With DFT-PBEsol, we obtain for Rh₃Cu₃Al₂ [#166] (remark: doubtful: it includes the strain energy of another functional's geometry) a formation energy of -0.25 eV per atom.
With DFT-PBE, we obtain for PbSb2O6 [R3] a theoretical band gap of 0.56 eV. Experiment gives PbSb2O6 (P-31m) an optical gap of 3.54 eV (taking the edge as indirect, at an unstated temperature, by diffuse reflectance, on a powder).
Calculations on a 2D sheet of Bi₃Sb₃SeS₂Te₆ (both in-plane lattice constants changed by -0.8%) with PBE+D3(BJ) yield a theoretical band gap of 0.94 eV.
Calculations on In₅GaSb₆ [#6] (+2.4% [010] uniaxial strain) with PET-OMAD-S (machine-learned potential) yield a volume of 33.9 Å³ per atom.
With DFT-r2SCAN, we obtain for LiAgB2C2 [P-3m1] (remark: doubtful: it includes the strain energy of another functional's geometry) a formation energy of -0.06 eV per atom.
With DFT (LDA), we obtain for InAl₂Sb₃ [#119] an elastic constant C33 of 76.12 GPa and an elastic constant C44 of 34.56 GPa.
Calculations on ordered KTa₀.₅Nb₀.₅O₃ [#160] with DFT-HSE06 yield a theoretical smallest direct gap of 3.591 eV.
Calculations on Li₄CaN₂ [#141] (under biaxial strain of +2.4% in the (001) plane) with DFT-PBEsol yield a volume of 13.1 Å³ per atom.
Calculations on TaNbO5 [P2/m] (+2.25% biaxial strain in the (001) plane) with DFT-PBE yield a theoretical smallest direct gap of 2.583 eV.
Calculations on ordered Ge₁.₅Si₁.₅N₄ [#146] (under biaxial strain of +1% in the (0001) plane) with PBE+D3(BJ) yield a theoretical smallest direct gap of 2.675 eV.
Calculations on AlP [#205] (fixed AlAs cell) with r2SCAN+D3(BJ) yield a Poisson's ratio (Hill average) of 0.128, a longitudinal speed of sound in a polycrystal of 7.322 km/s, a transverse speed of sound in a polycrystal of 4.782 km/s and an elastic Debye temperature of 567.4 K. In experiments on unstrained AlP (F-43m), the Debye temperature is 687 K (300 K).
With HSE06@PBE, we obtain for ordered Ge₀.₂₅Si₀.₇₅O₂ [#42] (pressure: 3 GPa) a theoretical band gap of 6.82 eV.
With GFN1-xTB (tight binding), we obtain for Ge7C [P3m1] (+0.8% biaxial strain in the (0001) plane) a volume of 21.7 Å³ per atom.
With DFT-HSE06, we obtain for TiC₂O₆ [#21] a theoretical smallest direct gap of 4.508 eV.
Calculations on ordered Ba₀.₅Sr₀.₅TiO₃ [#160] (under biaxial strain of -1% in the (0001) plane) with DFT-PBE yield a volume of 12.7 Å³ per atom.
Calculations on zinc-blende ZnS [F-43m] with PBE+D3 yield a theoretical smallest direct gap of 2.432 eV. In experiments on it, the band gap is 3.8 eV (cubic, single crystal).